First-principles data

1. magnesite (MgCO3) (R-3c): vdW-DF-cx+U calculated band gap 5.0 eV
2. diamond cubic Si (Fd-3m): DFT-PBE volume 20 Å³ per atom [observed: volume 20.02 Å³/atom (298 K, diffraction)]
3. monoclinic ZnSnO<sub>3</sub> (C2/m): HSE06@PBE calculated band gap 2.6 eV [observed: ZnSnO3 (phase not stated): band gap 3.5 eV (1e+20 carriers per cm³)]
4. trigonal Co<sub>2</sub>Ag<sub>2</sub>AlAs (P3m1): DFT (LDA) (remark: doubtful: it includes the strain energy of another functional's geometry) energy of formation 0.1 eV per atom
5. As<sub>2</sub>SeS<sub>2</sub>, two-dimensional crystal, -1% equibiaxial in-plane strain: DFT-PBE electron affinity 3.7 eV
6. tetragonal ZnSn<sub>3</sub>O<sub>4</sub> (P4mm): optB88-vdW calculated band gap 1.3 eV
7. Ge3As4 (P63/m): DFT (LDA) volume 25 Å³ per atom
8. trigonal Cu<sub>2</sub>PbGeO<sub>4</sub> (P-3m1): DFT-PBE lattice constant a 3.462 Å, lattice constant c 11.80 Å, density 6.382 g/cm³, mean distance to the nearest neighbour 1.934 Å
9. monoclinic ordered Cd<sub>0.8</sub>Zn<sub>0.2</sub>Se<sub>0.2</sub>S<sub>0.8</sub> (Cm), +2.4% strain along [010], no Poisson relaxation: HSE06@PBE calculated band gap 1.9 eV
10. orthorhombic Ga<sub>4</sub>As<sub>3</sub>Bi (Pmm2): DFT-PBEsol volume 25 Å³ per atom
11. LiBiHfTiO6 (F-43m): DFT-PBEsol calculated band gap 1.3 eV
12. monoclinic FeCoNi<sub>2</sub>B<sub>4</sub> (Pm), -3.6% strain applied along the [100] axis: DFT-PBE density of states within about 0.2 eV of the Fermi level 0.403 states/eV per atom, energy relative to the unstrained cell 12.26 meV/atom, uniaxial stress, positive in tension -14.15 GPa
13. monoclinic ordered Mg<sub>0.5</sub>Zn<sub>0.5</sub>Cl<sub>2</sub> (P2/m): PBE+D3(BJ) mean electron mass 0.47 electron masses
14. monoclinic SnGeSiS<sub>6</sub> (Cc), -3% (001) biaxial strain: PET-OMat-S (machine-learned potential) energy relative to the unstrained cell 5.412 meV/atom, mean in-plane stress, positive in tension -1.077 GPa
15. tetragonal KBiTiO<sub>4</sub> (P4/nmm): MACE-MPA-0 (machine-learned potential) energy of formation -2.3 eV per atom
16. tetragonal ordered W<sub>0.5</sub>Mo<sub>0.5</sub>O<sub>3</sub> (P4/nmm): DFT-PBEsol lowest optical phonon at the zone centre (negative if imaginary) -427.0 cm⁻¹
17. orthorhombic Ti<sub>3</sub>MoSi<sub>3</sub>Ge (Pmm2), -2.4% (001) biaxial strain: PET-MAD-S 1.6 (machine-learned potential) volume 14 Å³ per atom
18. L12 TiPt<sub>3</sub> (Pm-3m): DFT-PBE (remark: doubtful) density of states within about 0.2 eV of the Fermi level 0.352 states/eV per atom
19. trigonal ordered Hf<sub>0.5</sub>Zr<sub>0.5</sub>TiNbN<sub>3</sub> (P3m1): DFT-PBEsol calculated band gap 0.0 eV
20. tetragonal ordered CaHf<sub>0.5</sub>Zr<sub>0.5</sub>O<sub>3</sub> (P4/mmm), constrained to the Sr<sub>2</sub>HfZrO<sub>6</sub> lattice: DFT-PBEsol mean distance to the nearest neighbour 2.226 Å, mean distance from the Ca site to its 12 nearest neighbours 2.912 Å
21. orthorhombic CsFe<sub>2</sub>Se<sub>3</sub> (Cmcm): DFT-PBE (remark: not the ground state; doubtful) net moment 1.0 μB per atom
22. rhombohedral ordered In<sub>0.5</sub>Al<sub>0.5</sub>N (R3m): DFT (LDA) energy of formation -0.9 eV per atom
23. monoclinic BiSbTe<sub>3</sub> (C2/m): PBE+D3(BJ) energy of formation -0.1 eV per atom
24. CdMnS2 (C2/m), +3% biaxial strain in the (001) plane: DFT-PBE volume 20 Å³ per atom
25. tetragonal SrCo<sub>2</sub>As<sub>2</sub> (I4/mmm): AM05 net moment 0.2 μB per atom
26. zinc-blende GaP (F-43m): PET-MAD-S 1.6+D3(BJ) (machine-learned potential) volume 20 Å³ per atom [observed: volume 20.24 Å³/atom (diffraction)]
27. monoclinic PdPtGeSi (Pm): SevenNet-0 (machine-learned potential) volume 16 Å³ per atom
28. Pb2SSe, sheet: vdW-DF-cx (remark: doubtful) electron affinity 3.1 eV
29. tetragonal Al<sub>2</sub>NP (P-4m2): DFT-PBE elastic constant C44 86.48 GPa, Poisson's ratio (Hill average) 0.275, Vickers hardness (empirical estimate) 9.468 GPa, longitudinal speed of sound in a polycrystal 8.606 km/s, transverse speed of sound in a polycrystal 4.797 km/s, elastic Debye temperature 643.7 K
30. trigonal Au<sub>2</sub>CuIn<sub>3</sub>Sn<sub>6</sub> (P3m1): BLYP density of states within about 0.4 eV of the Fermi level 0.443 states/eV per atom
31. In6N2As3Sb (P3m1), -1% uniaxial strain along [11-20]: PET-OMat-S (machine-learned potential) energy relative to the unstrained cell 0.413 meV/atom, uniaxial stress, positive in tension -0.489 GPa
32. orthorhombic RuNiGe<sub>2</sub> (Pmc2<sub>1</sub>): DFT (LDA) density 9.397 g/cm³, mean distance to the nearest neighbour 2.362 Å, lattice constant a 3.113 Å, lattice constant b 6.099 Å, lattice constant c 5.677 Å, mean distance from the Ru site to its 10 nearest neighbours 2.635 Å